DFT results

Compound & Space group & System & Method & Calculated band gap [eV] & experiment \\
\hline
K5RbS6 & Amm2 & - & r²SCAN & 1.77 & - \\
NiO & - & isolated sheet, biaxially strained in plane by -1.5% & LDA & 0.00 & - \\
3R-MoSSe & - & - & r2SCAN+rVV10 & 0.78 & MoSSe (P3m1): band gap = 1.96 eV (film, 1 layer, 13 K, scanning tunnelling spectroscopy) \\
hexagonal CrSi$_2$ & - & - & r²SCAN & 0.57 & band gap = 0.35 eV (C40 hexagonal, indirect) \\
CaMg$_3$H$_8$ & Immm, #71 & at 1.5 GPa & GLLB-SC & 5.70 & - \\
SnGe$_7$Pb$_4$ & P3m1, #156 & - & LDA & 0.00 & - \\
WSeTe & - & isolated sheet & PBE & 1.36 & - \\
InGa$_2$P$_3$ & P3m1, #156 & - & PBE+D3(BJ) & 0.87 & - \\